First-principles data

Within MACE-MPA-0 (machine-learned potential), K2TiO3 in Immm, no. 71 (remark: without LO-TO splitting) is found to have a highest optical phonon frequency at Γ of 576 cm⁻¹.
Within DFT (r2SCAN), an atomically thin sheet of VSe2 (remark: without LO-TO splitting) is found to have a highest optical phonon frequency at Γ of 357 cm⁻¹.
ordered InTe0.25Se0.5S0.25 in Fmm2, no. 42 was studied in PET-OMAD-S (machine-learned potential) (remark: without LO-TO splitting), where its highest optical phonon frequency at Γ equals 283 cm⁻¹.
Sb2S3 in C2/m, no. 12 ((001) in-plane biaxial strain of +3%) was studied in PBE+D3(BJ) (remark: without LO-TO splitting), where its highest optical phonon frequency at Γ equals 312 cm⁻¹.
An atomically thin sheet of Pt3Te2 (+2% equibiaxial in-plane strain) was studied in PET-OMat-S (machine-learned potential) (remark: without LO-TO splitting), where its highest optical phonon frequency at Γ equals 197 cm⁻¹.
Within DFT (PBEsol), ordered Cd0.5Hg0.5Se in P3m1, no. 156 (remark: without LO-TO splitting) is found to have a highest optical phonon frequency at Γ of 180 cm⁻¹.
As measured, unstrained SrTiO3 (cubic perovskite, Pm-3m) has a highest zone-centre phonon of 546 cm⁻¹ (earlier experimental reports). Within DFT (PBE), cubic SrTiO3 in Pm-3m, no. 221 ((001) in-plane biaxial strain of +1.6%) (remark: without LO-TO splitting) is found to have a highest optical phonon frequency at Γ of 508 cm⁻¹.
ordered Sn0.4Si0.6 in R-3m, no. 166 was studied in GFN1-xTB (tight binding) (remark: without LO-TO splitting), where its highest optical phonon frequency at Γ equals 380 cm⁻¹.
Within non-SCC DFTB+LJ (tight binding), an atomically thin sheet of MoS2 (+1.2% equibiaxial in-plane strain) (remark: without LO-TO splitting) is found to have a highest optical phonon frequency at Γ of 716 cm⁻¹.
PSeS in C2/m, no. 12 was studied in PET-OMat-S+D3(BJ) (machine-learned potential) (remark: without LO-TO splitting), where its highest optical phonon frequency at Γ equals 489 cm⁻¹.
In experiments on GaP (F-43m), the highest zone-centre phonon is 364.2 cm⁻¹ (far-infrared ellipsometry). Within PBE+D3(BJ), 3C-GaP (remark: without LO-TO splitting) is found to have a highest optical phonon frequency at Γ of 367 cm⁻¹.
Within rVV10, PdSeS in Pca21, no. 29 ((001) in-plane biaxial strain of -1.5%) (remark: without LO-TO splitting) is found to have a highest optical phonon frequency at Γ of 352 cm⁻¹.
When ZrO2 (monoclinic, P21/c) is measured, the highest zone-centre phonon is 753 cm⁻¹ (powder, Raman spectroscopy). Within rigid-ion Morse (force field), rutile-type ZrO2 (remark: without LO-TO splitting) is found to have a highest optical phonon frequency at Γ of 929 cm⁻¹.
CrO3 in Ama2, no. 40 (+1.5% axial strain in the [001] direction) was studied in PBE+D3(BJ) (remark: without LO-TO splitting), where its highest optical phonon frequency at Γ equals 1049 cm⁻¹.
Within GFN1-xTB (tight binding), Al7N2P3As2 in Imm2, no. 44 (remark: without LO-TO splitting) is found to have a highest optical phonon frequency at Γ of 438 cm⁻¹.
Within DFT (PBEsol), YAu2 in I4/mmm (on the lattice of ScAu2) (remark: without LO-TO splitting) is found to have a highest optical phonon frequency at Γ of 218 cm⁻¹.
Within SevenNet-l3i5 (machine-learned potential), InSbTeSe in Ima2, no. 46 (remark: without LO-TO splitting) is found to have a highest optical phonon frequency at Γ of 144 cm⁻¹.
Within MACE-MPA-0 (machine-learned potential), PtNiCu2Al4 in Pmmm, no. 47 (remark: doubtful: it relaxed to a cell whose proportions differ from the given one's by over 8%; without LO-TO splitting) is found to have a highest optical phonon frequency at Γ of 358 cm⁻¹.
Within GFN1-xTB (tight binding), NbMoS2Se2 in P3m1, no. 156 (remark: without LO-TO splitting) is found to have a highest optical phonon frequency at Γ of 356 cm⁻¹.
Sn4PbGe3 in Pm, no. 6 was studied in GFN1-xTB (tight binding) (remark: without LO-TO splitting), where its highest optical phonon frequency at Γ equals 257 cm⁻¹.
ordered Cd0.5Zn0.5S0.75Se0.25 in P3m1, no. 156 was studied in Stillinger-Weber (force field) (remark: without LO-TO splitting), where its highest optical phonon frequency at Γ equals 431 cm⁻¹.
Experimentally, Si0.5Ge0.5 (diamond-type random alloy, Fd-3m) has a highest zone-centre phonon of 490 cm⁻¹ (film, 300 K, Raman scattering). Within PET-OMat-S (machine-learned potential), ordered Si0.5Ge0.5 in P-3m1, no. 164 ((0001) in-plane biaxial strain of -2.4%) (remark: without LO-TO splitting) is found to have a highest optical phonon frequency at Γ of 493 cm⁻¹.
As measured, CuSbSe2 (Pnma) has a highest zone-centre phonon of 223.1 cm⁻¹ (film, far-infrared FTIR). Within SevenNet-l3i5 (machine-learned potential), CuSbSe2 in R3m, no. 160 (remark: without LO-TO splitting) is found to have a highest optical phonon frequency at Γ of 181 cm⁻¹.
PtCu2 in P-3m1, no. 164 ((0001) in-plane biaxial strain of +1%) was studied in EAM (force field) (remark: without LO-TO splitting), where its highest optical phonon frequency at Γ equals 245 cm⁻¹.
Sc3AlN4 in P4/mmm (+2.4% uniaxial strain along [110]) was studied in BLYP (remark: without LO-TO splitting), where its highest optical phonon frequency at Γ equals 741 cm⁻¹.
Within DFT (PBEsol), CaAl2Si2-type BaCd2As2 (remark: without LO-TO splitting) is found to have a highest optical phonon frequency at Γ of 165 cm⁻¹.
Within SevenNet-0 (machine-learned potential), WMoO6 in P21 (remark: without LO-TO splitting) is found to have a highest optical phonon frequency at Γ of 963 cm⁻¹.
Within MEAM (force field), Mn2Fe3 in C2/m, no. 12 (remark: without LO-TO splitting) is found to have a highest optical phonon frequency at Γ of 263 cm⁻¹.
ordered MoS0.5Se1.5 in P3m1, no. 156 ((0001) in-plane biaxial strain of -0.75%) was studied in PBE+D3(BJ) (remark: without LO-TO splitting), where its highest optical phonon frequency at Γ equals 435 cm⁻¹.
Within DFT (r2SCAN), SrCl2 in Pnnm, no. 58 (remark: without LO-TO splitting) is found to have a highest optical phonon frequency at Γ of 230 cm⁻¹.
ordered InP0.5Sb0.5 in P3m1, no. 156 (+0.5% axial strain in the [0001] direction) was studied in SevenNet-l3i5 (machine-learned potential) (remark: without LO-TO splitting), where its highest optical phonon frequency at Γ equals 298 cm⁻¹.
As measured, ZrGeO4 (I41/a) has a highest zone-centre phonon of 802 cm⁻¹ (powder, Raman spectroscopy). ZrGeO4 in I-4m2, no. 119 was studied in DFT-LDA (remark: without LO-TO splitting), where its highest optical phonon frequency at Γ equals 739 cm⁻¹.